Calculated properties

GdRu2GeSi (I4mm) was studied in SevenNet-0 (machine-learned potential), where its lowest optical-branch frequency at the BZ center (negative for an imaginary mode) equals 72.84 cm^-1.
When RuAl2 (Fddd) is measured, the band gap is 0.3 eV (polycrystal, 95% dense, Arrhenius fit of resistivity above 500 K). Within r2SCAN+SOC, orthorhombic RuAl$_{2}$ intermetallic (Cmcm) is found to have a calculated bandgap energy of 0.0 eV.
tetragonal calcium aluminum telluride CaAl$_{2}$Te$_{4}$ (I422) (+1% (110) biaxial strain) was studied in HSE06, where its perpendicular strain ε$_{⊥}$ along the (110) normal equals -0.584 %.
monoclinic Ga$_{4}$GeSb$_{2}$Te (Cm) was studied in r2SCAN, where its calculated bandgap energy equals 0.0 eV.
rhombohedral titanium vanadium nickel silicide TiV$_{2}$NiSi$_{2}$ (R$\bar{3}$m) (-4.5% (0001) biaxial strain) was studied in PET-OMat-S (machine-learned potential), where its V/N equals 15 A^3/atom.
tetragonal RbIF (I4/mmm) was studied in HSE06, where its mass per unit volume equals 4.093 g/cm³, its average nearest-neighbor distance equals 2.667 Å, its a equals 4.227 Å, its unit-cell parameter c equals 21.01 Å and its I-site bond length averaged over the 2 nearest neighbours equals 2.673 Å.
tetragonal Mo$_{2}$V$_{2}$FeCoGa$_{2}$ (P$\bar{4}$m2) (at the lattice parameters of Mo$_{2}$Mn$_{2}$FeCoGa$_{2}$) was studied in r2SCAN (remark: doubtful), where its DOS near E$_{F}$ (about ±0.2 eV) equals 0.643 states/eV per atom, its electron spin polarization in an energy window around E$_{F}$ equals -50.82 % and its largest on-site spin moment equals 1.892 Bohr magnetons.
rhombohedral Mg$_{4}$CuZnGa$_{2}$ intermetallic (R$\bar{3}$m) was studied in r2SCAN, where its DOS near E$_{F}$ (about ±0.2 eV) equals 0.304 states/eV per atom.
Within PBEsol+SOC, PbMoF6 (P312) is found to have a largest on-site spin moment of 1.666 Bohr magnetons and a largest orbital moment magnitude on any atom of 0.253 Bohr magnetons.
orthorhombic In$_{6}$AsSb$_{5}$ (Pmm2) was studied in LDA, where its formation energy equals -0.1 eV/atom.
trigonal indium zinc oxide In$_{2}$Zn$_{2}$O$_{5}$ (P$\bar{3}$m1) was studied in rev-vdW-DF2 (remark: doubtful), where its direction-averaged hole mass m$_{h}$ (harmonic mean) equals 1.712 m0.
Within GW (G₀W₀@HSE06), triclinic C$_{6}$H$_{4}$F$_{8}$N$_{2}$O$_{6}$ (P$\bar{1}$) (+0.8% (100) biaxial strain) is found to have a calculated direct gap E$_{g}$,dir of 9.756 eV.
rhombohedral S (R$\bar{3}$) was studied in MGGAC (remark: doubtful), where its direction-averaged hole mass m$_{h}$ (harmonic mean) equals 3.074 m0.
monoclinic indium telluride In$_{3}$Te$_{4}$ (C2/m) was studied in PET-OMat-S (machine-learned potential), where its V/N equals 33 A^3/atom.
Within PET-OMat-S (machine-learned potential), triclinic CuCoCl$_{3}$I (P1) is found to have a V/N of 30 A^3/atom.
YZrNO2 (I212121) was studied in HSE06+BSE, where its index of refraction at 589 nm (excitons included) equals 2.451.